crystal & space group & theory & result & expt. \\
\hline
C$_{34}$H$_{42}$N$_6$NiS$_4$ & #2 & PET-OMAD-S+D3(BJ) (machine-learned potential) & average volume per atom 9.6 A^3/atom & volume 10.96 Å³/atom (296 K, diffraction) \\
C1 Ga1 O1 Y1 & #186 & r²SCAN & effective mass of electrons 0.62 m_e & - \\
Sb3AsTe3 & R-3m & r²SCAN+rVV10 & theoretical E$_g$ 0.00 eV & - \\
Fe1 Ni2 O6 Ta1 & #146 & PBEsol & net magnetization 0.50 μB/atom & - \\